- HfZr3O8 (P1): revPBE0 calculated band-gap energy 6.35 eV
- CrIr3 (R-3m): PBEsol (remark: doubtful: two programs disagree under PBEsol) maximum atom-resolved spin moment 1.579 μ_B
- Ba2AsI (R-3m): PBEsol lowest zone-centre optic mode frequency (negative when imaginary) 56.91 cm⁻¹, lattice thermal conductivity at 300 K, averaged over x, y and z 1.534 W/(m K), 300 K lattice thermal conductivity (LTC) transverse to the c axis 1.744 W/(m K), c-axis component of the lattice thermal conductivity tensor at 300 K 1.115 W/(m K), average lattice thermal conductivity of the isotopically pure crystal at 300 K 1.536 W/(m K)
- SiF4 (I-43m), at 2 GPa: PET-MAD-S 1.6+D3(BJ) (machine-learned potential) lowest zone-centre optic mode frequency (negative when imaginary) 154.5 cm⁻¹
- BaCu2As2 (P4/nmm), applied [001]–[100] shear of +3.6%: r2SCAN average DOS within approximately ±0.2 eV of the Fermi level 0.387 states/eV per atom, strain energy E_s 4.911 meV/atom, τ 2.166 GPa
- Ba2PtH4 (I4/mmm): r2SCAN E_f -0.70 eV per atom
- RbBiO2 (C2/c): SevenNet-0 (machine-learned potential) volume 23.0 Å^3/atom
- CdZn2Te3 (Cc), +1.5% biaxial strain parallel to (001), zero out-of-plane strain: PBEsol (remark: doubtful) orientationally averaged electronic relative permittivity ε_r,∞ 9.241, long-wavelength index of refraction (isotropic average) 3.040
- LaFe2C2 (I4/mmm), +4.5% biaxial strain in the (001) plane: PBEsol+DMFT largest screened d-shell local moment in the paramagnetic phase 0.149 μ_B, largest instantaneous d-shell magnetic moment 1.722 μ_B, mass enhancement m*/m 1.214
- rock-salt NbC (Fm-3m), +1.5% uniaxial strain along [111]: PET-MAD-S 1.6 (machine-learned potential) volume 11.4 Å^3/atom; vs expt.: unstrained NbC (Fm-3m): volume = 11.16 Å³/atom (diffraction)
- Hg4MgSe4Te (Imm2): HSE06 volume 30.1 Å^3/atom
- ordered MgTe0.25Se0.75 (P6_3mc): PBE0 calculated band-gap energy 4.04 eV
- InAl4P3As2 (R3m), at 1.5 GPa: optB86b-vdW volume 22.2 Å^3/atom
- TiAu2 (I4/mmm), +2.4% strain applied along the [100] axis: r2SCAN (remark: without LO-TO splitting) maximum zone-center phonon frequency (no LO-TO splitting) 220 cm⁻¹
- LiTiIrSn (F-43m): AM05 harmonic mean of the directional hole effective masses 0.807 m_0, shear modulus (VRH average) 75.52 GPa, Hill-averaged Young's modulus 195.5 GPa, C11 221.9 GPa, C12 126.5 GPa
- monoclinic wolframite-type CuWO4, ε_biax = +3% in the (010) plane: OFR2 (remark: not the ground state) calculated band-gap energy 0.26 eV; vs expt.: unstrained CuWO4 (P-1): band gap = 2.25 eV
- SrZnAsI (R-3m): r2SCAN0 calculated band-gap energy 2.11 eV
- PtAu (R-3m): PBEsol average DOS within approximately ±0.2 eV of the Fermi level 0.602 states/eV per atom, Fermi velocity averaged over the Fermi surface 6.365 10⁵ m/s
- HfZrTi2N4 (Cmmm): rSCAN average DOS within approximately ±0.2 eV of the Fermi level 0.422 states/eV per atom
- Sr2AgAuCu2Si4 (C222): r2SCAN volume 18.7 Å^3/atom
- Li2ZnSnSeTe3 (Cm): HISS calculated band-gap energy 1.61 eV
- MgGeP2O8 (C2/m): r2SCAN-L (remark: doubtful) harmonic mean of the directional hole effective masses 1.960 m_0
- SrBiBO4 (C2/m), fixed BaBiBO4 cell: r2SCAN (remark: without LO-TO splitting) maximum zone-center phonon frequency (no LO-TO splitting) 1273 cm⁻¹
- Ti2W3CN4 (P3m1): PBEsol volume 9.9 Å^3/atom